DFT results

crystal  space group  system  functional  remark  result  measured
Nb5VIn2  I4/mmm  -  r²SCAN  -  average volume per atom 18.3 Å3/atom  -
Y2CoGe3  No. 8  -  PET-OMat-S (machine-learned potential)  -  lowest optical-branch frequency at the BZ center (negative for an imaginary mode) 86.16 cm^-1  -
La3N2  R-3m  on the lattice of Y3N2  LAK  -  DOS within ~0.2 eV of E_F 0.356 states/eV per atom  -
Rb3AuI2  No. 139  -  r2SCAN+D3(BJ)  -  formation energy per atom -1.34 eV per atom  -
BeS  P-3m1  -  r2SCAN+D3(BJ)  -  energy relative to wurtzite 128.7 meV/atom  -
L12 TiRh3  -  -  r2SCAN-L  -  average volume per atom 14.2 Å3/atom  volume = 13.96 Å³/atom (diffraction)
LaYGeMoO8  No. 82  -  vdW-DF-cx  -  average volume per atom 12.8 Å3/atom  -
Z-phase TaCrN  No. 129  -  MACE-MPA-0 (machine-learned potential)  -  G_VRH 122.5 GPa; Young's modulus (Voigt–Reuss–Hill average) 318.9 GPa; C11 502.0 GPa; C12 231.4 GPa; C13 167.8 GPa; C33 339.4 GPa  -
HfV2O4  No. 141  -  GGA-PBEsol  -  lowest optical-branch frequency at the BZ center (negative for an imaginary mode) -120.0 cm^-1  -
TaSnS2Se2  P3m1  -  HSE06+D3(BJ)  -  DOS within ~0.2 eV of E_F 0.391 states/eV per atom  -
AlIn3N2PAs  No. 6  -  r²SCAN  -  mass per unit volume 5.467 g/cm³; mean nearest-neighbour distance 2.204 Å; lattice parameter a 5.372 Å; b 3.694 Å; unit cell dimension c 7.736 Å; angle β between the conventional lattice vectors a and c 90.20 °  -
ScCu2Al  No. 225  -  r²SCAN  without LO-TO splitting  highest-frequency Γ mode without LO–TO splitting 291 cm^-1  -
Pd2Ga3  No. 164  on the lattice of Pd2Al3  HSE12s  without LO-TO splitting  highest-frequency Γ mode without LO–TO splitting 228 cm^-1  -
Hg6ZnS2Se5  R3m  +3.38% shear strain between [0001] and [1-100]  PET-MAD-S 1.6 (machine-learned potential)  without LO-TO splitting  highest-frequency Γ mode without LO–TO splitting 254 cm^-1  -
Hf2Ge  No. 140  -2% biaxial strain in the (001) plane  GGA-PBEsol  -  average volume per atom 18.3 Å3/atom  -
Ti2Pt2GeSi  R3m  -2% biaxial strain in the (0001) plane  GGA-PBEsol  -  average volume per atom 16.5 Å3/atom  -
Cs2Rb2OBr2  No. 139  -  r2SCAN+D3(BJ)-ATM  -  formation energy per atom -1.75 eV per atom  -
Mg2ZnCdTe4  No. 6  -2.4% biaxial strain in the (001) plane  OFR2  -  E_strained − E_unstrained 8.195 meV/atom; half-trace of the in-plane stress tensor (compression negative) -1.578 GPa  -
Cd2STe  No. 115  +3.6% uniaxial strain along [100]  r²SCAN  -  E_strained − E_unstrained 4.941 meV/atom; uniaxial tensile stress (negative in compression) 1.528 GPa  -
antiperovskite Mg3NAs  -  at 10 GPa  GGA-PBEsol  -  lowest optical-branch frequency at the BZ center (negative for an imaginary mode) 178.1 cm^-1  -
ZrP2O6F2  No. 164  +3% biaxial strain in the (0001) plane  HSE06+D3(BJ)  -  calculated bandgap 5.67 eV  -
Mg4SeTe3  No. 121  -1.6% biaxial strain in the (001) plane  rMGGAC  -  calculated direct gap E_g,dir 3.543 eV  -
LaScAuSi2  No. 119  -  GGA-PBEsol  -  lowest optical-branch frequency at the BZ center (negative for an imaginary mode) 88.47 cm^-1; phonon-limited in-plane resistivity ρ_ab at 300 K 81.76 μΩ·cm; c-axis resistivity due to electron-phonon scattering at 300 K 41.71 μΩ·cm; electron-phonon coupling constant λ 0.411; mean free path of electrons at 300 K 3.896 nm  -
PdO2 (palladium dioxide)  No. 166  -  LDA+U  -  conduction-band effective mass 0.76 mₑ  -
RbCdClBr2  No. 11  -  r²SCAN  -  average volume per atom 32.6 Å3/atom  -
Ga4Al3N7  No. 160  on the lattice of Sc4Al3N7  r²SCAN  -  calculated direct gap E_g,dir 1.879 eV  -
Na2CdSiSe4  No. 121  -  GGA-PBEsol  -  lowest optical-branch frequency at the BZ center (negative for an imaginary mode) 53.67 cm^-1; mean electronic dielectric constant ε_∞ 6.455; n_∞ (orientational average) 2.541; linear birefringence (e-ray index minus o-ray index) 0.356  -
MgCN2 (magnesium cyanamide)  No. 12  -  WC  -  calculated bandgap 3.73 eV  -
ScPt2In  Fm-3m  -  WC  -  DOS within ~0.2 eV of E_F 0.455 states/eV per atom; mean Fermi speed 7.412 10⁵ m/s  -
Ni5Al3  No. 65  -1% biaxial strain in the (100) plane  r2SCAN+rVV10  -  DOS within ~0.2 eV of E_F 0.436 states/eV per atom; E_strained − E_unstrained 1.399 meV/atom; half-trace of the in-plane stress tensor (compression negative) -2.111 GPa  -
CdGaAlSSe3  No. 1  -2% biaxial strain in the (001) plane  TM  doubtful: the cell isn't fully relaxed  average volume per atom 24.1 Å3/atom  -
In3GaSe4  No. 160  +1.6% uniaxial strain along [11-20]  rVV10  -  average volume per atom 29.6 Å3/atom  -